Simulation summary

We ran r²SCAN on a (1 1 0)-oriented surface of B3 AlSb (t_film = 6.6 Å) and found that its theoretical minimum direct band gap is 0.664 eV. As measured, bulk AlSb (zincblende, F-43m) has a smallest direct gap of 2.32 eV (77 K, optical).
When the (100) surface of PbMgO2 (P4/nmm) (9.6 Å film) is calculated with HSE06, the theoretical minimum direct band gap is 2.319 eV.
When the (100) surface of KMgSb (P4/nmm) (19.4 Å film) is calculated with HSE06@PBE, the theoretical minimum direct band gap is 1.589 eV.
When a (0 0 1)-oriented surface of α-cristobalite O2Si (t_film = 8.8 Å) is calculated with PBE, the theoretical minimum direct band gap is 3.673 eV. When bulk O2Si (P42/mnm) is measured, the optical gap is 8.75 eV (single crystal, 290 K, optical absorption threshold).
We ran HSE06@PBE on a (0 1 0)-oriented surface of ordered Sn0.5Si0.5O2 (Cmmm, no. 65) (t_film = 6.4 Å) and found that its theoretical minimum direct band gap is 3.499 eV.
When a sheet of SnPtSe4 (tin platinum selenide) (C2/m, no. 12) (layer count 2) is calculated with rev-vdW-DF2, the theoretical minimum direct band gap is 0.772 eV.
We ran r²SCAN on a (0 0 1)-oriented surface of SrMgO2 (strontium magnesium oxide) (Pnma, no. 62) (t_film = 11.4 Å) and found that its theoretical minimum direct band gap is 3.426 eV.
We ran HSE06@PBE on ordered Mg0.25Cd0.75S0.5Se0.5 (Cm, no. 8) and found that its theoretical minimum direct band gap is 1.900 eV.